{"compound": "NaAgCrO4", "space_group": "I-4, tetragonal", "method": "DFT-PBE", "total magnetic moment per atom [μ_B/atom]": 0.0}
{"compound": "Cs3Sn3Bi", "space_group": "R3c, rhombohedral", "method": "r2SCAN+rVV10", "formation energy [eV/atom]": -0.4}
{"compound": "TaVP", "space_group": "Pnma", "method": "DFT-r2SCAN", "ρ [g/cm^3]": 10.55, "cohesive energy (E_coh) [eV/atom]": 6.25, "N(E_F) [per eV per atom]": 0.572}
{"compound": "Cr2O3(AsO4)", "space_group": "P1, triclinic", "method": "r2SCAN+U", "calculated smallest direct band-gap energy E_g,dir [eV]": 1.42}
{"compound": "TbPdAu6", "space_group": "Fm-3m, cubic", "method": "DFT-r2SCAN", "atomic volume [Å3/atom]": 18}
{"compound": "Hf2MnFe2Ga", "space_group": "Cmcm", "method": "DFT-r2SCAN", "atomic volume [Å3/atom]": 15}
{"compound": "NaBaFeRhO6", "space_group": "R3, rhombohedral", "method": "r2SCAN+U", "ρ [g/cm^3]": 5.71, "energy relative to competing phases [meV per atom]": 85}
{"compound": "Fe3Si2", "space_group": "Pnma, orthorhombic", "method": "DFT-r2SCAN", "atomic volume [Å3/atom]": 12}
{"compound": "MgFeF6", "space_group": "P2_1/c, monoclinic", "method": "r2SCAN+U", "calculated energy gap E_g of the lithium-filled host [eV]": 4.13}
{"compound": "Cs5I4Br", "space_group": "Amm2, orthorhombic", "method": "r2SCAN+rVV10", "ρ [g/cm^3]": 4.46, "cohesive energy (E_coh) [eV/atom]": 2.95}
{"compound": "CuTaS3", "space_group": "P2_1/m, monoclinic", "method": "DFT-HSE06", "calculated smallest direct band-gap energy E_g,dir [eV]": 1.11, "experiment": "CuTaS3 (Pnma): optical gap = 1.0 eV (roughly, at an unstated temperature, by diffuse reflectance, on a powder)"}
{"compound": "LiNbSe2", "space_group": "P31m", "method": "DFT-r2SCAN", "ρ [g/cm^3]": 5.63, "cohesive energy (E_coh) [eV/atom]": 4.46}